L12 YPt3 in Pm-3m by HSEsol -> volume 16.6 Å3/atom; vs lab value: volume 16.84 Å³/atom (diffraction)
α-Ta2C in P-3m1, no. 164 by HSEsol -> volume 13.5 Å3/atom; vs lab value: volume 13.77 Å³/atom (293 K, diffraction)
tetragonal CsAuI3 perovskite in I4/mmm by HSE06+D3 -> calculated energy band gap 0.82 eV; vs lab value: band gap 1.31 eV
perovskite KCoF3 in Pm-3m by LDA -> bulk modulus 101 GPa; vs lab value: bulk modulus 77.3 GPa (perovskite, 298 K, adiabatic, ultrasonic pulse)
monoclinic NaAsS2 in P21/c, no. 14, using the r²SCAN-relaxed structure by evGW0 -> calculated direct gap Eg^dir 2.68 eV; vs lab value: band gap 2.23 eV
orthorhombic SnSe in Pnma, no. 62 by HSEsol -> calculated direct gap Eg^dir 1.11 eV; vs lab value: smallest direct gap 1.07 eV (orthorhombic (GeS-type, Pnma), single crystal, 20 K, photoreflectance)
Bi4Si3O12 in I-43d by HSE06 -> ε∞ 3.68
A15 Nb3Pb in Pm-3n by PBE+D3 -> ΔHf 0.09 eV atom⁻¹; vs lab value: formation enthalpy -41.6 kJ/mol (high-temperature direct synthesis calorimetry)
seligmannite PbCuAsS3 by r2SCAN0 -> static k value 15.6; vs lab value: static permittivity 40 (seligmannite, 295 K, at 2 GHz)
chalcopyrite CdSiAs2 in I-42d by MS2 -> ΔHf -0.12 eV atom⁻¹; vs lab value: formation enthalpy -0.193 eV/atom
orthorhombic Co2Si by r2SCANh -> ΔHf -0.22 eV atom⁻¹; vs lab value: formation enthalpy -27.6 kcal/mol, or -0.399 eV/atom (Co2Si type, orthorhombic)
orthorhombic RbSb in P212121, no. 19, cell and ions relaxed in r2SCAN+rVV10 by G0W0@r2SCAN, plus r2SCAN's shift by spin-orbit coupling -> calculated direct gap Eg^dir 1.41 eV; vs lab value: band gap 0.88 eV